| compound | space group | case | lab value | functional | remark | calculated band gap [eV] |
|---|---|---|---|---|---|---|
| BNT (NaBiTi2O6) | P4mm | (001) in-plane biaxial strain of +1% | unstrained Bi0.5Na0.5TiO3 (rhombohedral perovskite, R3c): band gap = 3.07 eV (powder, UV-vis absorption) | DFT (LDA) | doubtful | 2.1 |
| Ti3HfO8 | Immm | uniaxial strain ∥ [010]: +1.5%, transverse dimensions constant | - | DFT-r2SCAN | - | 2.3 |
| 18H-carborundum | - | (11-20) in-plane biaxial strain of +2% | unstrained SiC (4H polytype, P63mc): band gap = 3.26 eV | DFT-PBEsol | - | 1.7 |
| Ge3BiGaTe6 | R3m | (0001) in-plane biaxial strain of +2.4%, no out-of-plane cell relaxation | - | rev-vdW-DF2 | - | 0.0 |
| VScLa2 | Pmm2 | - | - | DFT-PBEsol | - | 0.0 |
| TiZrSn2O6 | P4mm | - | - | GW (G0W0@PBE) | - | 2.2 |
| InAgBa2O4 | P4/mmm | - | - | DFT-r2SCAN | - | 1.6 |
| Ge4SSe3 | Pm | at the lattice parameters of Sn4SSe3 | GeS0.25Se0.75 (alloy, Pnma): band gap = 1.27 eV (nanostructure, diffuse reflectance) | B3LYP | - | 2.0 |